DFT results

FeF2 (space group C2/m) (start: HSE06) was studied in DFT (HSE06), where its HSE06 starting-point band gap for G0W0 equals 3.27 eV.

BiAgRb<sub>2</sub>I<sub>6</sub> (space group Fm-3m) was studied in HSE06, where its computed band gap equals 1.46 eV.

Within PBE, Hf<sub>2</sub>BTe MAX phase is found to have a mean atomic volume of 18.8 Å3/atom.

WPbBa<sub>2</sub>O<sub>6</sub> (space group P2<sub>1</sub>/c) was studied in HSE06, where its computed band gap equals 2.96 eV.

Co<sub>5</sub>LiO<sub>8</sub> (space group F-43m) was studied in r2SCAN+U, where its max. atomic moment equals 2.83 μB, its magnetic polarization J equals 0.00 T and its lowest energy among non-FM spin configurations, referenced to FM equals -26 meV per magnetic atom.

V<sub>2</sub>AlO<sub>4</sub> (space group I4<sub>1</sub>md) was studied in r2SCAN+U, where its mean atomic volume equals 10.1 Å3/atom. Measurements on V2AlO4 (Fd-3m) find a volume of 9.82 Å³/atom (diffraction).

Within r2SCAN+D4, GeH<sub>3</sub>Br (space group Cmc2<sub>1</sub>) is found to have a density ρ of 2.93 g/cc and an energy relative to the most stable decomposition products of 47 meV atom⁻¹.

La2NCl3 (space group Ibam) was studied in HSE06, where its computed band gap equals 4.47 eV.